We ran HSE06 hybrid DFT on γ-Zn3(PO4)2 (P21/c) and found that its calculated E_g^dir is 5.78 eV. When gallium telluride (#160) is calculated with HSE06+D3, the calculated E_g^dir is 1.33 eV, the calculated band gap including spin-orbit coupling is 0.54 eV, the crystallographic density D_x is 5.72 g cm⁻³ and the formation energy with respect to competing phases is 6 meV per atom. As measured, GaTe (C2/m) has a band gap of 1.66 eV (298 K). As measured, GaTe (P63/mmc) has a smallest direct gap of 1.45 eV (film, optical transmission). As measured, GaTe (monoclinic, C2/m) has a density of 5.44 g/cm³. We ran HSE06 hybrid DFT on cesium cadmium nitrite (#146) and found that its calculated E_g^dir is 4.23 eV and its calculated band gap including spin-orbit coupling is 4.20 eV. When hafnium triselenide (#11) is calculated with HSE06 hybrid DFT, the calculated E_g^dir is 1.37 eV. When Mg5Te4S (#119) is calculated with HSE06 hybrid DFT, the calculated E_g^dir is 3.06 eV and the calculated band gap including spin-orbit coupling is 2.78 eV. We ran HSE06 hybrid DFT on KPrF4 (#62) (remark: 4f levels left out) and found that its calculated E_g^dir is 9.58 eV. When CaBi2O(BO3)2 (#62) is calculated with HSE06 hybrid DFT, the calculated E_g^dir is 4.52 eV, the calculated band gap including spin-orbit coupling is 4.02 eV, the crystallographic density D_x is 6.19 g cm⁻³ and the formation energy with respect to competing phases is -5 meV per atom. We ran HSE06 hybrid DFT on RuGa3 (#136) and found that its calculated E_g^dir is 1.23 eV and its calculated band gap including spin-orbit coupling is 0.80 eV.